Within DFT-PBEsol, PbTe2(010) (Pnnm) (11.8 Å thick film) is found to have an ionization potential (IP) of 4.19 eV.

ordered Cd0.5Hg0.5S(10-10) (R-3m) (7.1 Å thick film) was studied in r²SCAN+D3(BJ), where its ionization potential (IP) equals 5.16 eV.

RbNaCdO2(001) (C2/c) (9.6 Å thick film) was studied in r²SCAN+D3(BJ)-ATM, where its ionization potential (IP) equals 3.66 eV.

ordered Mg0.4Zn0.6Se0.4Te0.6(11-20) (R3m) (4.3 Å thick film) was studied in DFT (r2SCAN), where its ionization potential (IP) equals 5.70 eV.

Within r²SCAN+D4+SOC, the (11-20) surface of LaOH (R-3m) (6.0 Å film) is found to have an ionization potential (IP) of 3.94 eV.

Ca2WO5(001) (C2) (21.5 Å thick film) was studied in DFT (r2SCAN), where its ionization potential (IP) equals 5.52 eV.

Within BEEF-vdW, K2W2O7(010) (P2_1/c) (13.7 Å thick film) is found to have an ionization potential (IP) of 5.68 eV.

Within WC, NaMg2AlS4(100) (I-42m) (6.0 Å thick film) is found to have an ionization potential (IP) of 5.45 eV.

Mg2C3(010) (C2/m) (9.3 Å thick film) was studied in DFT (LDA), where its ionization potential (IP) equals 4.47 eV.

Within DFT-PBEsol, Y2CrMnO6(010) (P2_1/c) (11.3 Å thick film) (remark: not the ground state) is found to have an ionization potential (IP) of 4.11 eV.

Within BEEF-vdW, ordered In0.8Ga0.2P0.8Sb0.2(100) (Imm2) (8.4 Å thick film) is found to have an ionization potential (IP) of 4.83 eV.

The (11-20) surface of LuScO3 (P63/mmc) (5.3 Å film) was studied in DFT (r2SCAN), where its ionization potential (IP) equals 4.71 eV.

CsPO2H2(100) (Pnma) (12.7 Å thick film) was studied in sX-LDA, where its ionization potential (IP) equals 6.72 eV.

A nanosheet of WSTe (Imm2) (thickness of 2 layers) was studied in optB88-vdW, where its ionization potential (IP) equals 4.82 eV.

Within rev-vdW-DF2, SrTiO3(11-20) (R-3) (8.0 Å thick film) is found to have an ionization potential (IP) of 5.93 eV. In experiments on SrTiO3 (cubic perovskite, Pm-3m), the ionisation energy is 7.5 eV ((001) face, photoelectron spectroscopy).

Within DFT (r2SCAN), NaBeP(11-20) (P-6m2) (20.1 Å thick film) is found to have an ionization potential (IP) of 4.12 eV.